Simulation summary

r2SCAN+rVV10 run on Nd4Bi3Te in I4/mmm, no. 139 (remark: 4f levels left out) finished: computed band gap = 0.00 eV
HSE run on pyrostilpnite (Ag3SbS3) finished: computed band gap = 2.14 eV [experimental value: Ag3SbS3 (pyrargyrite, R3c): optical gap 1.93 eV (single crystal, 300 K, synthetic crystal, absorption edge)]
r2SCAN+rVV10 run on UBr3F in C2/m finished: computed band gap = 1.07 eV
HSE run on Al16CrSn7O32 in Cm finished: computed band gap = 3.44 eV
HSE run on monoclinic GaTe in C2/m finished: computed band gap = 1.44 eV [experimental value: band gap 1.8 eV (layered, 0 K)]
HSE run on Bi2SeS2 in Pnma finished: computed band gap = 1.78 eV
HSE run on columbite-type SnO2 finished: computed band gap = 3.22 eV [experimental value: SnO2 (Pbcn): band gap 3.74 eV (film, optical transmission)]
DD-r2SCANH with spin-orbit coupling run on Ag2PbGeS4 in Ama2, no. 40 finished: computed band gap = 2.02 eV [experimental value: band gap 1.68 eV (orthorhombic)]
r2SCAN+rVV10 run on Ce3GeTe2 in C2/m, no. 12 finished: computed band gap = 0.00 eV
HSE run on Ba8Sr7Rh(O2)16 in P1, no. 1 finished: computed band gap = 2.57 eV
HSE run on Ag3InF7 in C2/c finished: computed band gap = 1.66 eV
GW (G₀W₀@r2SCAN) run on Na2Sn2Se3 in I2_13, no. 199, start: r²SCAN finished: computed band gap = 1.52 eV